Simulation summary

Within r²SCAN+U+rVV10, Mn2O3 (C2/c) is found to have a largest atom-resolved magnetic moment of 3.28 μ_B and an E(lowest non-FM order) − E(FM) of -16.9 meV per magnetic atom. In the lab, Mn2O3 (Pbca) shows an ordered moment of 3.3 μB (for Mn, 2 K, neutron powder diffraction).
Fe2O(AsO4) (Pnma) was studied in r²SCAN+U, where its largest atom-resolved magnetic moment equals 3.82 μ_B, its saturation magnetisation μ_0M_s equals 0.00 T and its E(lowest non-FM order) − E(FM) equals -82 meV per magnetic atom.
Au2Ga (Cmc2_1) was studied in r2SCAN, where its V/N equals 17 A^3/atom. As measured, it has a volume of 16.81 Å³/atom (diffraction).
Cs2PdI5 (P4/mmm) was studied in r2SCAN, where its ΔEf equals -1.0 eV per atom.
Within r²SCAN+rVV10, Mn2Fe2O5 (Cmcm) is found to have a total magnetic moment per atom of 0.0 Bohr magnetons per atom.
Within r2SCAN, Dy2MgRh (Fm-3m) (remark: 4f moments left out) is found to have a total magnetic moment per atom of 0.0 Bohr magnetons per atom.
Within r2SCAN, MoIr3 (Pm-3m) is found to have a V/N of 14 A^3/atom. In the lab, MoIr3 (P63/mmc) shows a volume of 14.29 Å³/atom (diffraction).
BaCu2O2 (C222) was studied in PBEsol, where its V/N equals 19 A^3/atom. In the lab, BaCu2O2 (I41/amd) shows a volume of 16.48 Å³/atom (diffraction).
Within r²SCAN+rVV10, Li2CuAlP2 (I-42d) is found to have a total magnetic moment per atom of 0.0 Bohr magnetons per atom.
LuYBr6 (R-3) was studied in HSE06, where its calculated smallest direct band-gap energy Eg,dir equals 5.05 eV.
Within r²SCAN0, BeCl2 (Pa-3) is found to have a V/N of 23 A^3/atom. Measurements on BeCl2 (Ibam) find a volume of 22.58 Å³/atom (diffraction).
Within r2SCAN, ZrFeSi (Pnma) (no spin) is found to have a V/N of 15 A^3/atom.
Within PBE, Hg2Au7I11 (C2) is found to have a ΔEf of -0.1 eV per atom.
CoFe3O6 (C2) (pair: Co Fe) was studied in a learned potential, in random cells that it relaxed and DFT didn't, where its chemical ordering energy predicted by a machine learning interatomic potential equals -3 meV/atom.
LaRhAsO (P4/nmm) was studied in PBEsol, where its ΔEf equals -2.0 eV per atom.
Al2Se3 (P3_1) was studied in HSEsol, where its total magnetic moment per atom equals 0.0 Bohr magnetons per atom.